Simulation summary

PBE predicts that AsBiF$_{12}$Li$_2$ (P$\bar{1}$, #2) (under biaxial strain of +1.6% in the (001) plane, other dimensions fixed) has a calculated energy gap of 2.76 eV.
HSE06 gives Al$_2$CTe (R3m, #160) (shear strain of +1.5% between the [1$\bar{1}$00] and [0001] directions) a calculated energy gap of 0.41 eV.
vdW-DF predicts that AlAuGe$_2$Sc$_2$ (Pmm2, #25) has a calculated energy gap of 0.00 eV.
optB88-vdW gives AlNSn$_3$ (Pm$\bar{3}$m, #221) a calculated energy gap of 0.00 eV.
GW (G₀W₀@PBE) predicts that CdTe$_2$Zn (P$\bar{4}$m2, #115) (-1.5% uniaxial deformation along [100]) has a calculated energy gap of 1.61 eV.
vdW-DF gives CoMo$_4$Ni$_2$Pt (P4/mmm, #123) a calculated energy gap of 0.00 eV.
HSE06+D4 predicts that Li$_2$S (Pn$\bar{3}$m, #224) has a calculated energy gap of 3.92 eV.
PBEsol predicts that N$_6$NbTa$_5$ (R3, #146) has a calculated energy gap of 0.00 eV.
Measurements on unstrained Se (hexagonal selenium, P3121) find a band gap of 1.8 eV (quoted experimental value). r²SCAN+D3(BJ) gives Se (P3$_1$21, #152) (-1% uniaxial deformation along [0001]) a calculated energy gap of 0.74 eV.
When Zn0.75Mg0.25S (alloy, P63mc) is measured, the band gap is 3.95 eV (film, 300 K, optical transmission). RPBE gives MgS$_4$Zn$_3$ (Pm, #6) (+2.4% [010] uniaxial strain, lateral dimensions fixed) a calculated energy gap of 2.29 eV.
LDA predicts that CoPd2Ni (P4/mmm) (+3% biaxial strain in the (110) plane, other dimensions held) has a calculated energy gap of 0.00 eV.
PBE predicts that HfZr3S8 (I-42m) has a calculated energy gap of 0.88 eV.
WC predicts that AlNbO$_4$ (P$\bar{4}$m2, #115) has a calculated energy gap of 2.16 eV.
PBE0@PBE predicts that ClHLi$_2$ (R$\bar{3}$m, #166) (+3% uniaxial deformation along [1$\bar{1}$00]) has a calculated energy gap of 5.46 eV.
HSE06 predicts that GeO$_8$Si$_2$Sn (Pmmm, #47) has a calculated energy gap of 4.27 eV.
r2SCAN predicts that GeSi$_3$W$_2$ (C2/m, #12) (+1.5% uniaxial deformation along [100]) has a calculated energy gap of 0.00 eV.
HSE06 gives K$_2$MoO$_6$Ru (P4/mmm, #123) a calculated energy gap of 0.00 eV.
r2SCAN gives Cu2TlSe2 (I4/mmm) (-1.5% uniaxial strain along [100]) a calculated energy gap of 0.00 eV.
LDA gives Se$_4$TiZr (R$\bar{3}$m, #166) (under an applied pressure of 10 GPa) a calculated energy gap of 0.00 eV.
PBEsol gives a sheet of LuLaTe6 (+0.75% biaxial strain in its plane) a calculated energy gap of 0.00 eV.
Experimentally, Ge7Sn (alloy, Fd-3m) has a band gap of 0.46 eV (film, 295 K, photoluminescence peak). r2SCAN predicts that Ge$_7$Sn (Pmm2, #25) (-1.6% equibiaxial strain in (001)) has a calculated energy gap of 0.00 eV.
When unstrained AlAs (F-43m) is measured, the band gap is 2.2 eV (298 K). HSE06@PBE gives zincblende AlAs (-1.5% uniaxial deformation along [111]) a calculated energy gap of 1.97 eV.
WC predicts that CoO$_3$Sc (P4mm, #99) (under an applied pressure of 3 GPa) has a calculated energy gap of 0.00 eV.
In experiments on GaP (P63mc), the band gap is 2.19 eV (nanostructure, film, 10 K, photoluminescence excitation). GW (G₀W₀@PBE) gives wurtzite GaP (P6$_3$mc, #186) (shear strain of +3.6% between the [11$\bar{2}$0] and [0001] directions) a calculated energy gap of 1.96 eV.